Computed values

| crystal | symmetry | system | theory | remark | result | measured |
|---|---|---|---|---|---|---|
| AlGa2As2Sb(100) | I-4m2, No. 119 | 4.2 Å film | DFT (PBE) | - | average nearest-neighbor distance 2.473 Å; vertical distance between the film's topmost and bottommost nuclei 3.193 Å; shortest interatomic distance d_min 2.421 Å | - |
| L12 TiPt3 | Pm-3m | (111) surface, 9.0 Å film | DFT (PBEsol) | - | near-Fermi-level density of states (DOS, window half-width ≈ 0.2 eV) 0.502 states/eV per atom | - |
| zinc-blende BN(110) | - | 7.7 Å film | HSE06@PBE | - | IP 7.5 eV | - |
| ReFeTh2B8 | Amm2, No. 38 | - | r2SCAN meta-GGA | - | ρ 9.993 g/cm3; average nearest-neighbor distance 2.018 Å; lattice parameter a 3.706 Å; cell length b 9.547 Å; length of lattice vector c 7.446 Å; average bond length from Re to its 11 closest atoms 2.409 Å | - |
| TiRuNiGa | P4mm | (110) surface, 6.5 Å film | DFT (PBEsol) | - | E_vac − E_F 4.7 eV | - |
| rutile TiO2 | P42/mnm, No. 136 | gallium-for-titanium substitution, 1 in 8 | GFN1-xTB (tight binding) | - | computed max. energy gap near E_F 1.669 eV; computed HOMO-LUMO gap 0.000 eV | undoped TiO2 (rutile, P42/mnm): band gap 3.0 eV (bulk) |
| NiAl | R-3m | (11-20) surface, 8.1 Å film | DFT (PBEsol) | - | E_vac − E_F 4.4 eV | NiAl (CsCl structure (B2), Pm-3m): work function 4.81 eV ((110) face, photoemission low-energy cutoff) |
| Zn2AsI | P3m1 | - | PET-MAD-S 1.6 (machine-learned potential) | - | E_f -0.4 eV atom⁻¹ | - |
| Li4SrSe2I2 | P4/mmm | Te substituting for I (4-fold site), 1 in 8 | PBE+D3(BJ) | - | computed max. energy gap near E_F 2.114 eV; computed HOMO-LUMO gap 0.214 eV | - |
| AlGa5Sb6 | P3m1, No. 156 | silicon-for-gallium substitution (site 4 of 5), 1 in 15 | r2SCAN meta-GGA | doubtful | ΔE_sub 1.5 eV | - |
| tetragonal SiS2 | I-42d | (110) surface, 7.8 Å film | DFT (PBE) | doubtful: it includes the strain energy of another functional's geometry | surface energy σ 0.6 J/m^2 | - |
| HgCdSTe | R3m | - | DFT (PBEsol) | - | volume per atom 29 Å^3/atom | - |
| Sn2S3Se | Pmc21 | - | PBE+D3(BJ) | - | lattice parameter a 3.712 Å; cell length b 6.419 Å; length of lattice vector c 11.74 Å; ρ 4.897 g/cm3; average nearest-neighbor distance 2.607 Å; mean layer spacing 5.873 Å | - |
| Sn2CoMnO6 | R3, No. 146 | - | DFT (PBEsol) | not the ground state | E_f -1.4 eV atom⁻¹ | - |
| SnNi3(100) | Pmmn, No. 59 | 6.3 Å film | DFT (PBE) | - | E_vac − E_F 4.8 eV | - |
| ordered PdSe1.75S0.25 | R3, No. 146 | - | r2SCAN meta-GGA | doubtful: it includes the strain energy of another functional's geometry | ΔH_mix relative to PdSe2 (Pa-3) and PdS2 (Pa-3) 8.930 meV per atom | - |
| PdTe2(001) | Pa-3, No. 205 | 10.2 Å film | DFT (PBEsol) | - | E_vac − E_F 4.6 eV | - |
| Al2NP(11-20) | R-3m, No. 166 | 6.3 Å film | DFT (PBEsol) | - | surface energy σ 0.5 J/m^2 | - |
| MnFeNi2 | Pmmm | - | DFT (PBE) | - | near-Fermi-level density of states (DOS, window half-width ≈ 0.2 eV) 0.869 states/eV per atom; average Fermi velocity 3.063 10⁵ m/s; spin polarisation of the electronic states near the Fermi level -47.59 %; highest spin magnetic moment among all atomic sites 3.320 μB | - |
| InCu2LaO4 | P-1, No. 2 | mercury-for-indium substitution, 1 in 4 | r2SCAN meta-GGA | doubtful | ΔE_sub 3.3 eV | - |
| ordered HfSe0.75Te1.25 | P3m1, No. 156 | phosphorus-for-selenium substitution (site 3 of 3), 16.7% P | DFT-LDA | - | near-Fermi-level density of states (DOS, window half-width ≈ 0.4 eV) 0.313 states/eV per atom | - |
| GaLaSrO4(100) | I4mm, No. 107 | 5.8 Å film | DFT (PBE) | - | computed VBM–CBM gap 2.3 eV | - |
| VHfO4 | P21, No. 4 | - | PET-OMat-S+D3(BJ) (machine-learned potential) | without LO-TO splitting | top zone-centre optical mode 749 cm^-1 | - |
| AgTi | P4/nmm, No. 129 | neutral silver-site vacancy, 32-atom cell | DFT-LDA | - | near-Fermi-level density of states (DOS, window half-width ≈ 0.4 eV) 0.568 states/eV per atom | - |
| hexagonal GeSb4Te7 | P-3m1 | neutral Sb-on-Te antisite (site 2 of 4), 36-atom cell | rev-vdW-DF2 | - | avg. 1NN radial relaxation around the defect (+ outward, − inward) -0.126 Å; maximum host-atom displacement Δr_max 0.129 Å | - |
| Fe2EuAs2 | I4/mmm, No. 139 | - | DFT (PBEsol) | - | volume per atom 16 Å^3/atom | volume 18.50 Å³/atom (diffraction) |
| ordered InSe0.5S0.5 | C2/m, No. 12 | - | LAK | - | effective mass of electrons 0.27 m0 | - |
| IrCo3Si4 | R3 | Au substituting for Ir, 1 in 4 | PET-OMat-S (machine-learned potential) | - | ΔE_sub 2.7 eV | - |
| PdNiSi2 | Pmc21 | (010) surface, 17.8 Å film | DFT (PBE) | - | average nearest-neighbor distance 2.349 Å; vertical distance between the film's topmost and bottommost nuclei 16.61 Å; shortest interatomic distance d_min 2.310 Å | - |
| AlInPSb(11-20) | R3m, No. 160 | 6.5 Å film | SevenNet-l3i5 (machine-learned potential) | - | surface energy σ 0.5 J/m^2 | - |
| ordered Sn0.5Ge0.5Te(010) | Cm, No. 8 | 6.4 Å film | DFT (PBEsol) | - | IP 4.5 eV | - |
| L12 Cu3Al(111) | - | 8.5 Å film | DFT (PBE) | - | computed VBM–CBM gap 0.0 eV | - |